Simulation summary

With r2SCAN, we obtain for PtNbSi [Pnma] a density of states within about 0.4 eV of the Fermi level of 0.526 states/eV per atom.
With BEEF-vdW, we obtain for ordered Zr₀.₅Ti₀.₅S₀.₅Se₁.₅ [Cm] (remark: doubtful: it includes the strain energy of another functional's geometry) a formation energy of -1.25 eV per atom.
Calculations on Ru₃WTi₂Ta₂ [P4mm] (2 + 2 superlattice) with r2SCAN yield a density of 12.70 g/cm³, a mean distance to the nearest neighbour of 2.692 Å, a lattice constant a of 3.135 Å, a lattice constant c of 12.57 Å, a mean distance from Ti to its 8 nearest neighbours of 2.706 Å and a mean distance from Ta to its 8 nearest neighbours of 2.729 Å.
With PET-OMat-S (machine-learned potential), we obtain for Heusler Co2MnGa [Fm-3m] a formation energy of -0.25 eV per atom. When it is measured, the formation enthalpy is -120 kJ/mol (powder, 298 K, high-temperature direct synthesis calorimetry).
With HSE06, we obtain for Sr2Sb2O4BrCl [P-1] (2 + 2 superlattice) a computed band gap of 4.42 eV.
With SCAN+rVV10, we obtain for rutile-type RuO₂ (remark: doubtful: it includes the strain energy of another functional's geometry) a formation energy of -1.29 eV per atom. As measured, it has a formation enthalpy of -305 kJ/mol.
Calculations on PdCoHf₂ [Amm2] with LAK yield a computed band gap of 0.00 eV.
With HSE06, we obtain for wurtzite-derived Mg₂SbN₃ a hole mass (harmonic mean over directions) of 0.571 m_e.
Calculations on Sn₂Au₂Ca [C2/m] with PBEsol yield a volume of 24.0 Å³ per atom.
Calculations on a free-standing 2D crystal of GeP (two layers, turned 180°, P over Ge) with HSE06+D3 yield a lattice constant a of 3.617 Å, a mean distance to the nearest neighbour of 2.333 Å, a height between the outermost atoms of 12.38 Å and a spacing of the two layers' centres of 7.848 Å.
Calculations on Co8NiPd [Pmmn] (2 + 2 superlattice) with PBEsol yield a formation energy of 0.04 eV per atom.
With SOGGA, we obtain for CoSi [Pnma] a computed band gap of 0.00 eV.
With SevenNet-l3i5 (machine-learned potential), we obtain for NbRuSrBaO₆ [F-43m] (1 + 1 superlattice) a formation energy of -2.34 eV per atom.
With PBEsol, we obtain for In₃AuLa [I4mm] a bulk modulus of 74 GPa.
With HSE06+BSE, we obtain for SnHfZn₂O₆ [R3] (1 + 1 superlattice) a refractive index at 589 nm with excitons of 2.101.
With SevenNet-l3i5 (machine-learned potential), we obtain for Al₂PtPdLaAg [P2/c] (2 + 2 superlattice) a shear modulus (Hill average) of 24.26 GPa, a Young's modulus (Hill average) of 67.26 GPa, a Poisson's ratio (Hill average) of 0.387, a longitudinal speed of sound in a polycrystal of 3.942 km/s, a transverse speed of sound in a polycrystal of 1.696 km/s and an elastic Debye temperature of 211.0 K.